compound & symmetry & system & theory & remark & result & expt. \\
\hline
Pb3ZrTi2O9 & Pmm2 & - & DFT-PBE & doubtful & c 4.661 Å & - \\
iridarsenite (IrAs₂) & - & (010) face, 12.2-Å-thick slab & DFT-r2SCAN & - & γ_surf 1.50 J/m² & - \\
MgZnGe₂O₄ & Pm & - & DFT-PBEsol & - & mass density 4.473 g cm⁻³; mean nearest-neighbour distance 1.910 Å; unit-cell parameter a 5.246 Å; unit cell dimension b 3.140 Å; lattice parameter β (conventional cell) 91.64 deg; average distance d_avg from Mg to the 3 nearest atoms 1.914 Å & - \\
4H-SnS2 & P63mc & sheet, 4 layers & DFT-HSE06 & - & EA 5.07 eV & SnS2 (P-3m1): electron affinity = 4.24 eV \\
Ti4Fe3Co & Im-3m & - & DFT-r2SCAN & doubtful: it includes the strain energy of another functional's geometry & formation energy from the elements -0.28 eV per atom & - \\
(112̄0)-oriented In₃NPSb surface & P3m1 & 8.1-Å-thick slab & WC & - & EA 4.31 eV & - \\
HfZrTi₂O₈ & Imm2 & - & DFT-r2SCAN & - & formation energy from the elements -3.57 eV per atom & - \\
NiCu2 & Immm & (100) surface, 6.2 Å film & DFT-PBEsol & - & γ_surf 2.17 J/m² & - \\
Zr2Ag & I4/mmm & (001) surface, 17.9 Å film & optB88-vdW & - & work function Φ 4.02 eV & - \\
Ge₂InSbSe₅ & P3m1 & neutral interstitial germanium, 36 atoms/cell & r²SCAN0 & doubtful & total magnetic moment per cell 0.499 μ_B; maximum local spin moment 0.076 μ_B & - \\
(112̄0)-oriented Al₂NP surface & P3m1 & 3.5-Å-thick slab & LAK & - & EA 2.81 eV & - \\
pyrochlore La₂Zr₂O₇ & - & nitrogen at the oxygen position (next to 4 La), 1 out of 28 & DFT-PBE & - & total magnetic moment per cell 0.999 μ_B; maximum local spin moment 0.441 μ_B & - \\
Pb4S2SeTe & R3m & - & BLYP & - & calculated direct gap E_g,dir 0.720 eV & - \\
BiSbTe₃ & P2/m & 2D slab, 1-layer & optB88-vdW & doubtful: it includes the strain energy of another functional's geometry & energy of cleavage 0.32 J/m² & - \\
(100)-oriented beta-Sn surface & I4₁/amd & 14.8-Å-thick slab & CHGNet 0.3.0 (machine-learned potential) & - & γ_surf 0.16 J/m² & Sn (I41/amd): mean surface energy = 0.685 J/m² (in Sn vapour, wire stretching) \\
In₅GaP₆ & P31m & - & PBE+D3 & - & electron effective mass 0.05 m0 & - \\
Al₂Ga₂CO₄ & Cc & - & DFT-r2SCAN & doubtful: it includes the strain energy of another functional's geometry & formation energy from the elements -1.99 eV per atom & - \\
(0001)-oriented alpha-Ti surface & - & 11.3-Å-thick slab & DFT (LDA) & - & mean nearest-neighbour distance 2.712 Å; slab thickness d between the centres of the outermost atoms 8.854 Å; minimum distance between any two atoms 2.678 Å & - \\
Zr2PtNi & Amm2 & (010) surface, 8.4 Å film & DFT-PBEsol & - & calculated E_gap 0.00 eV & - \\
Ca₂Y₂CAs₂ & P6̄m2 & - & PET-OMat-S (machine-learned potential) & - & shear modulus (VRH average) 25.05 GPa; isotropic Young's modulus in the Voigt–Reuss–Hill (VRH) scheme 65.49 GPa; elastic tensor component C11 89.12 GPa; elastic tensor component C12 54.28 GPa; elastic tensor component C13 26.45 GPa; elastic tensor component C33 117.5 GPa & - \\
BiSbSeTe₂ & R3m & - & RPBE+D3 & - & bulk modulus B 29 GPa & - \\
(112̄0)-oriented CsKBr₂ surface & P3̄m1 & 9.4-Å-thick slab & HSE06@PBE & - & IP 6.61 eV & - \\
NaTlIn2C2 & P-6m2 & Pb substituting for Tl, 1 in 4 & PET-OMat-S (machine-learned potential) & - & substitution energy 0.25 eV & - \\
(010)-oriented GaBO₂S surface & Ima2 & 13.5-Å-thick slab & HSE06@PBE & - & EA 4.76 eV & - \\
InGaAlSb3 & Imm2 & (100) surface, 4.4 Å film & PBE+D3 & - & IP 4.81 eV & - \\
Sb₂S₃ & C2/m & - & HSE06@PBE & - & calculated E_gap 1.40 eV & Sb2S3 (stibnite, Pnma): band gap = 1.72 eV \\
SnPtS₂Te₂ & Cm & neutral platinum vacancy, 24-atom simulation cell, with respect to the elemental phases & revTPSS & doubtful: it includes the strain energy of another functional's geometry & E_f 1.63 eV & - \\
In₂Ga₃BAl₂P₈ & Pm & - & SCAN & - & electron effective mass 0.34 m0 & - \\
Sb4Se3Te3 & Cm & sheet, 1 layer & DFT (LDA) & doubtful & EA 5.00 eV & - \\
Hf₂Sn₂Se₃S₅ & P1 & arsenic at the sulfur position (site 1 of 5), 1 out of 10 & DFT-PBE & doubtful: it includes the strain energy of another functional's geometry & substitution energy 2.63 eV & - \\
Ac & - & (110)-oriented slab, thickness ≈ 10 Å, Y substituted for the outermost Ac & DFT-PBEsol & - & DOS within ~0.2 eV of E_F 1.878 states/eV per atom & - \\
4H-Ge & - & - & DFT-r2SCAN & - & unit-cell parameter a 4.005 Å; c 13.14 Å & a = 3.99, c = 13.107 Å (4-layer polytype, powder X-ray diffraction refinement) \\